[GGA-PBEsol] zinc aluminate spinel: volume = 9.5 A^3/atom; vs measured: volume 9.46 Å³/atom (diffraction)
[HSE] ordered Mg0.25Zn0.75O (space group Pmm2), +0.8% uniaxial deformation along [100]: computed bandgap energy = 2.85 eV; vs measured: Mg0.25Zn0.75O (alloy, wurtzite, P63mc): band gap 3.8 eV (film, 300 K, optical absorption)
[GFN1-xTB (tight binding)] W3HfS8 (space group P-6m2), ε_biax = -2% in the (0001) plane: volume = 17.5 A^3/atom
[LDA] ordered Zr1.5Ti1.5Hg (space group R32), ε_biax = +2% in the (10-10) plane: unit cell dimension c = 9.360 Å, mass density = 8.990 g/cc, average nearest-neighbor distance = 2.727 Å, shortest center-to-vertex distance in the Zr coordination polyhedron = 2.642 Å, longest Zr–X distance (X = first-shell neighbor) = 3.359 Å, lattice strain perpendicular to the (10-10) planes = -1.665 %
[GGA-PBE] Zn5Ge (space group R32), ε_biax = +1.5% in the (0001) plane: DOS within ~0.2 eV of EF = 0.258 states/eV per atom, average in-plane stress (tensile positive) = 1.578 GPa
[rigid-ion Morse (force field)] silica (space group Ima2) (remark: doubtful): volume = 19.0 A^3/atom; vs measured: SiO2 (P3221): volume 12.56 Å³/atom (diffraction)
[r²SCAN] Ru4HfTaSi4 (space group P4/mmm): volume = 15.1 A^3/atom
[PBE+D3(BJ)] Mo2S2SeTe (space group P3m1), +1.2% biaxial strain in the (0001) plane: lattice strain perpendicular to the (0001) planes = -0.459 %
[vdW-DF] Pd3PtGe2Si2 (space group Pm): DOS at the Fermi level = 0.233 states/eV per atom
[GGA-PBEsol] Ga5B2N7 (space group R3m): computed direct band gap = 2.465 eV
[MACE-MPA-0+D3(BJ) (machine-learned potential)] cubic Ag2O (space group Pn-3m), -0.8% biaxial strain in the (110) plane: wavenumber of the lowest-lying optical phonon at the Brillouin zone centre (negative if imaginary) = 25.92 cm-1
[HSE] TaSbO5 (space group Cmcm): computed direct band gap = 2.891 eV